{"formula": "cubic GeS", "sg": "#225", "xc": "SG4", "atomic volume [Å3/atom]": 19, "measured": "GeS (Pnma): volume = 20.48 Å³/atom (diffraction)"}
{"formula": "NS", "sg": "#14", "case": "at 3 GPa", "xc": "rev-vdW-DF2", "atomic volume [Å3/atom]": 15}
{"formula": "W3MoS3Se5", "sg": "#156", "case": "+1% equibiaxial strain in (0001)", "xc": "r²SCAN+D3(BJ)", "atomic volume [Å3/atom]": 20}
{"formula": "MgZrSb", "sg": "#129", "xc": "hybrid DFT (HSE06)", "atomic volume [Å3/atom]": 23}
{"formula": "ReNiB2", "sg": "Amm2", "xc": "HSEsol", "atomic volume [Å3/atom]": 9}
{"formula": "Pr2AlNiO6", "sg": "#148", "xc": "PET-OMat-S (machine-learned potential)", "atomic volume [Å3/atom]": 11}
{"formula": "InAlP2", "sg": "#122", "case": "-3% equibiaxial strain in (001)", "xc": "DFT (r2SCAN)", "atomic volume [Å3/atom]": 22}
{"formula": "Ga2Te3", "sg": "#9", "xc": "DFT (r2SCAN)", "atomic volume [Å3/atom]": 32}
{"formula": "Ti2MoPd", "sg": "#225", "xc": "DFT (LDA)", "atomic volume [Å3/atom]": 15}
{"formula": "InAl2P3", "sg": "Cc", "xc": "SCAN+rVV10", "atomic volume [Å3/atom]": 22}
{"formula": "WMoRhAg", "sg": "Pmmm", "xc": "DFT (PBEsol)", "atomic volume [Å3/atom]": 15}
{"formula": "Hf2MoAu", "sg": "#123", "xc": "DFT (r2SCAN)", "atomic volume [Å3/atom]": 19}
{"formula": "GeBi2Te4", "sg": "#160", "xc": "DFT (LDA)", "atomic volume [Å3/atom]": 32, "measured": "GeBi2Te4 (R-3m): volume = 29.61 Å³/atom (diffraction)"}
{"formula": "ZrPtGe", "sg": "F-43m", "case": "at 1.5 GPa", "xc": "DFT (PBEsol)", "atomic volume [Å3/atom]": 19, "measured": "ZrPtGe (Pnma) at ambient pressure: volume = 16.91 Å³/atom (295 K, diffraction)"}
{"formula": "Ca3PBr3", "sg": "#221", "case": "-1.5% [001] uniaxial strain", "xc": "WC", "atomic volume [Å3/atom]": 28}
{"formula": "LuIr", "sg": "#194", "xc": "HISS", "remark": "doubtful: it relaxed to a cell whose proportions differ from the given one's by over 8%", "atomic volume [Å3/atom]": 21, "measured": "LuIr (Pm-3m): volume = 18.46 Å³/atom (diffraction)"}
{"formula": "Ir4Mg3In5", "sg": "#215", "xc": "OFR2", "atomic volume [Å3/atom]": 20}
{"formula": "SnPbGe2Si8", "sg": "#1", "xc": "DFT (r2SCAN)", "atomic volume [Å3/atom]": 23}
{"formula": "BaSrHf2O6", "sg": "#146", "case": "at 2.5 GPa", "xc": "DFT (r2SCAN)", "atomic volume [Å3/atom]": 15}
{"formula": "CuAuCdSiTe4", "sg": "I-4", "xc": "optB88-vdW", "atomic volume [Å3/atom]": 31}
{"formula": "Pt2SSe3", "sg": "#8", "xc": "r²SCAN+D3(BJ)", "atomic volume [Å3/atom]": 20}
{"formula": "AuF2", "sg": "#64", "xc": "r²SCAN+D4", "atomic volume [Å3/atom]": 15}
{"formula": "InGa6P4Sb3", "sg": "#8", "xc": "hybrid DFT (HSE06)", "atomic volume [Å3/atom]": 24}
{"formula": "LaCu2Al3", "sg": "#191", "xc": "DFT (PBEsol)", "atomic volume [Å3/atom]": 17}